| Formula | Symmetry | Case | Functional | Result | experimental value |
|---|---|---|---|---|---|
| Y2W2O7 | R3m | (20-25) slab | r2SCAN meta-GGA | specific surface energy 0.95 J m⁻² | - |
| Fe5Co3 | Im-3m | - | r2SCAN meta-GGA | ΔEf -0.18 eV per atom | - |
| gadolinium tungstate | Pbcn | - | r2SCAN meta-GGA | cell volume per atom 21.8 Å3/atom | - |
| cadmium selenide | P3_221 | - | r2SCAN meta-GGA | ρ 6.28 g/cc; decomposition energy (negative if stable) 90 meV atom⁻¹; cohesive energy 2.47 eV per atom | CdSe (P63mc): cohesive energy 484 kJ/mol (heats of formation); CdSe (wurtzite, P63mc): density 5.63 g/cm³ |
| KAs | P2_12_12_1 | - | derived from AMSET without the carriers' screening of phonons (r2SCAN's bands fitted to HSE06's, with spin-orbit coupling), and from the phonons' Boltzmann equation (r2SCAN) | p-type zT_max at 600 K with κ_lat extrapolated from 300 K 0.32 | - |
| CaZn2Sb2 | P-3m1 | - | r2SCAN meta-GGA | ρ 5.40 g/cc; decomposition energy (negative if stable) -43 meV atom⁻¹; cohesive energy 2.59 eV per atom | - |
| eta-Zr4Pd2O | - | (110) slab | GGA-PBEsol | specific surface energy 1.94 J m⁻² | - |
| BaBi3 | Pm-3m | - | r2SCAN+rVV10 | cell volume per atom 33.3 Å3/atom | - |
| dibarium trisilicate | P2_1/c | (100) slab | r2SCAN+rVV10 | specific surface energy 0.93 J m⁻² | - |
| 1T-HfSe2 | P-3m1 | - | Boltzmann equation in r2SCAN+rVV10 | off-diagonal share of the lattice thermal conductivity at 300 K from r2SCAN Boltzmann transport 0.84 %; κL anisotropy (max/min) at 300 K from the r²SCAN phonon BTE 5.18; lowest directional κL at 300 K (r2SCAN, phonon BTE) 2.22 W/(m K); mean phonon Γ/ω at 300 K (r2SCAN BTE) 2.76 %; average lattice thermal conductivity at 300 K (r2SCAN+rVV10) 8.39 W/(m K) | - |
| Cu2InAlSe2S2 | C2 | - | HSE06 hybrid DFT | calculated energy band gap 1.79 eV | - |
| Ta2S | P4/nmm | - | vdW-DF3-opt2 | cell volume per atom 16.8 Å3/atom | Ta2S (Pbcm): volume 17.35 Å³/atom (diffraction) |
| RbCuBr2 | Cmcm | - | r2SCAN+rVV10 | B0 25 GPa | - |
| PbZrO4 | Pnc2 | - | r2SCAN meta-GGA | ΔEf -2.31 eV per atom | - |
| B2 MnZn | - | - | r2SCAN meta-GGA | maximum local magnetic moment 3.82 μ_B; saturation magnetization 0.00 T; absolute value of the spin polarization at EF 0.00 %; energy by which FM order is favored over the best competing order -27 meV per magnetic atom | Mn0.50Zn0.50 (alloy, β1, CsCl type, Pm-3m): ordered moment 3.4 μB (for Mn, canted, total Mn moment, neutron diffraction) |
| AgBe2GaSe4 | I-42m | (110) slab | r2SCAN meta-GGA | specific surface energy 0.39 J m⁻² | - |